formula & symmetry & case & expt. & method & remark & volume [Å³/atom] \\
\hline
ZrPdZn2 & Imm2, No. 44 & - & - & HSE06 & - & 16.3 \\
AgPtSb & F-43m, No. 216 & - & - & rSCAN & - & 21.0 \\
CaBi2HfO6 & R3, No. 146 & -1.2% biaxial strain in the (0001) plane & - & MACE-MPA-0 (machine-learned potential) & - & 15.2 \\
KClF6 & R-3 & +0.75% uniaxial strain along [11-20] & - & r2SCAN+D3(BJ) & - & 13.8 \\
Mg3YAu4 & P4/mmm, No. 123 & - & - & OFR2 & - & 18.7 \\
YSi2NbO8 & I-4m2, No. 119 & - & - & LDA & - & 10.9 \\
La3P2O & Immm, No. 71 & - & - & HSE06 & - & 23.9 \\
BaCuAlSi2 & I-4m2 & - & - & r2SCAN+SOC & - & 19.8 \\
RhCu2Al & P4mm & - & - & SCAN+rVV10 & - & 12.3 \\
LaAuAs & P3m1, No. 156 & - & - & SevenNet-0 (machine-learned potential) & doubtful & 24.2 \\
BaSrS2O8 & R-3, No. 148 & at 5 GPa & - & r2SCAN+D3(BJ)+SOC & - & 13.2 \\
Li2SrGeS4 & I-42m, No. 121 & - & volume 20.73 Å³/atom (293 K, diffraction) & PBEsol & - & 20.4 \\
CuAl & P4/mmm, No. 123 & - & CuAl (C2/m): volume 14.03 Å³/atom (diffraction) & MS-PBEl & - & 13.1 \\
BeZn3S4 & I-42m, No. 121 & - & - & HSE06 & - & 18.4 \\
Mg2Zn2S3Te & P3m1, No. 156 & at 4 GPa & - & HSE06 & - & 22.2 \\
Cu3S2 & R32 & - & - & r²SCAN & - & 15.1 \\